GGA-PBE predicts that C2VW [Pmm2] has an E_f of -0.13 eV per atom.

r²SCAN predicts that HfNb3WC5 [R3m] (remark: doubtful: it includes the strain energy of another functional's geometry) has an E_f of -0.62 eV per atom.

GGA-PBE predicts that H2MoO6Si [R-3] has an E_f of -1.46 eV per atom.

GGA-PBE gives BaO6SrTi2 [P4/mmm] an E_f of -3.27 eV per atom.

SCAN gives ordered Ta0.5Nb0.5N [Imm2] (remark: doubtful: it includes the strain energy of another functional's geometry) an E_f of -1.27 eV per atom.

GGA-PBE predicts that NbRhRu5Ta [Pmm2] has an E_f of -0.23 eV per atom.

GGA-PBEsol predicts that Fe3Mn3Ni2 [P4mm] (remark: doubtful) has an E_f of 0.02 eV per atom.

GGA-PBE gives FeVO4 [Cmmm] (remark: not the ground state) an E_f of -1.78 eV per atom. In the lab, FeVO4 (P-1) shows a formation enthalpy of -277.72 kcal/mol (298 K).

GGA-PBE predicts that cubic BaO3Zr (remark: doubtful: it includes the strain energy of another functional's geometry) has an E_f of -3.28 eV per atom. Measurements on it find a formation enthalpy of -1780 kJ/mol (298 K, Barin's thermochemical tables).

GGA-PBE predicts that CoPdSi2 [P4mm] has an E_f of -0.42 eV per atom.

GGA-PBE gives HfTiSe4 [P21/m] (P21/m order with 25% unlike pairs) an E_f of -1.10 eV per atom.

GGA-PBE gives AlIn3N2As2 [Pm] an E_f of -0.21 eV per atom.